Simulation summary

With B3LYP+D3(BJ), we obtain for sulvanite Cu3VS4 a calculated widest gap near the Fermi level of 2.390 eV and a calculated gap between filled and empty levels of 2.390 eV. When Cu3VS4 (P-43m) is measured, the optical gap is 1.3 eV (at an unstated temperature, by infrared absorption).

With B3LYP+D3(BJ)-ATM, we obtain for cuprite (copper(I) oxide) a calculated widest gap near the Fermi level of 2.525 eV and a calculated gap between filled and empty levels of 2.525 eV. As measured, it has a band gap of 2.1 eV (cuprite).

With HSE06, we obtain for a hafnium-on-indium substitution (site 1 of 2) in monoclinic ordered In0.5Ga0.5P (Cm) (11.1% Hf) (remark: doubtful) a calculated widest gap near the Fermi level of 1.480 eV, a net spin moment of the cell of 1 μB and a largest spin moment on one atom of 0.426 μB. In the lab, undoped In0.5Ga0.5P (alloy, F-43m) shows a band gap of 1.98 eV.

With PBE, we obtain for a neutral O vacancy (next to 2 Nb) in B-Nb2O5 (C2/c) (28-atom cell) a calculated widest gap near the Fermi level of 2.333 eV and a calculated gap between filled and empty levels of 0.000 eV. As measured, undoped Nb2O5 (phase not stated) has a band gap of 3.4 eV (approximate).

With PBE0@PBE, we obtain for a neutral selenium self-interstitial in monoclinic Zn6S2Se3Te (Pm) (24-atom cell) a calculated widest gap near the Fermi level of 2.561 eV and a calculated gap between filled and empty levels of 2.561 eV.

With PBEsol+D3, we obtain for a silicon-on-nitrogen substitution (site 4 of 6) in trigonal InAl5N6 (P3m1) (1 in 24) a calculated widest gap near the Fermi level of 0.230 eV and a calculated gap between filled and empty levels of 0.000 eV.

With PBEsol, we obtain for Br substituting for S in a sheet of MoS2 (1 in 24) a calculated widest gap near the Fermi level of 1.617 eV and a calculated gap between filled and empty levels of 0.000 eV.

With PBEsol, we obtain for a tellurium-on-antimony substitution (site 4 of 8) in monoclinic ordered In0.375Al0.625Sb (Pm) (1 in 16) a calculated widest gap near the Fermi level of 0.255 eV and a calculated gap between filled and empty levels of 0.000 eV.

Calculations on a neutral vacancy on the nitrogen sublattice (next to 3 Hf and 1 Zr) in a sheet of HfZrN2Cl2 (24-atom cell) with PBEsol yield a calculated widest gap near the Fermi level of 1.109 eV and a calculated gap between filled and empty levels of 0.000 eV.

Calculations on monoclinic Ga2AlSb3 (Cm) with r²SCAN+D4 yield a calculated widest gap near the Fermi level of 0.862 eV and a calculated gap between filled and empty levels of 0.862 eV.

With GFN1-xTB (tight binding), we obtain for a neutral tungsten-on-molybdenum antisite defect (site 1 of 2) in hexagonal ordered W0.25Mo0.75Se2 (P-6m2) (36-atom cell) a calculated widest gap near the Fermi level of 0.961 eV and a calculated gap between filled and empty levels of 0.961 eV.

With r2SCAN, we obtain for a neutral S vacancy in Cu2ZnSnS4 (I-42m) (32-atom cell) a calculated widest gap near the Fermi level of 0.292 eV and a calculated gap between filled and empty levels of 0.292 eV.

With HSE06@PBE, we obtain for a neutral hafnium-on-germanium antisite defect (site 1 of 2) in tetragonal HfZrGe2O8 (I-4) (24-atom cell) a calculated widest gap near the Fermi level of 6.037 eV and a calculated gap between filled and empty levels of 6.037 eV.

Calculations on Pb substituting for In in InP (I-4m2) (under -0.5% of biaxial strain in the (001) plane, 1 in 16) with rSCAN yield a calculated widest gap near the Fermi level of 0.400 eV and a calculated gap between filled and empty levels of 0.000 eV. In experiments on undoped InP (sphalerite, F-43m), the band gap is 1.3 eV.

With PBEsol0, we obtain for trigonal TiSnS3Se (P3m1) a calculated widest gap near the Fermi level of 1.222 eV and a calculated gap between filled and empty levels of 1.222 eV.

With PBE, we obtain for an antimony-on-sulfur substitution in tetragonal ordered ZnS0.5Se0.5 (P-4m2) (1 in 8) (remark: doubtful: the moment doesn't fit the electron count, so bands are partly filled on this k-mesh) a calculated widest gap near the Fermi level of 0.695 eV and a calculated gap between filled and empty levels of 0.000 eV.

With optB86b-vdW, we obtain for a neutral vacancy on the magnesium sublattice (7-fold site) in α-magnesium antimonide (under -1.5% of biaxial strain in the (0001) plane, 45-atom cell) a calculated widest gap near the Fermi level of 0.422 eV and a calculated gap between filled and empty levels of 0.000 eV. Experimentally, undoped Mg3Sb2 (hexagonal, P-3m1) has a band gap of 0.82 eV.

With HSE06, we obtain for Na3AlP2 (Ibam) a calculated widest gap near the Fermi level of 2.214 eV and a calculated gap between filled and empty levels of 2.214 eV.

Calculations on a neutral oxygen interstitial defect in triclinic Bi3SbSTe5 (P1) (30-atom cell) with HSE06+D3(BJ) yield a calculated widest gap near the Fermi level of 0.627 eV and a calculated gap between filled and empty levels of 0.627 eV.

With rev-vdW-DF2, we obtain for orthorhombic BiSeI (bismuth selenoiodide) (Pnma) a calculated widest gap near the Fermi level of 1.409 eV and a calculated gap between filled and empty levels of 1.409 eV. Measurements on BiSeI (Pnma) find a band gap of 1.3 eV (experimental value quoted from Springer Materials).

With HSE06@PBE, we obtain for a neutral In-on-Al antisite (site 1 of 2) in In2Al3P5 (Cm) (30-atom cell) (remark: doubtful) a calculated widest gap near the Fermi level of 2.263 eV.

Calculations on rhombohedral Mg2TiGeO6 (R3) with PBEsol yield a calculated widest gap near the Fermi level of 3.282 eV and a calculated gap between filled and empty levels of 3.282 eV.

Calculations on a tin-on-antimony substitution (site 4 of 4) in a sheet of Sb4SSeTe4 (1 in 8) with PBEsol yield a calculated widest gap near the Fermi level of 0.564 eV and a calculated gap between filled and empty levels of 0.000 eV.

With BLYP, we obtain for a neutral O interstitial in Al4Sb3As (P-43m) (32-atom cell) a calculated widest gap near the Fermi level of 1.048 eV and a calculated gap between filled and empty levels of 1.048 eV.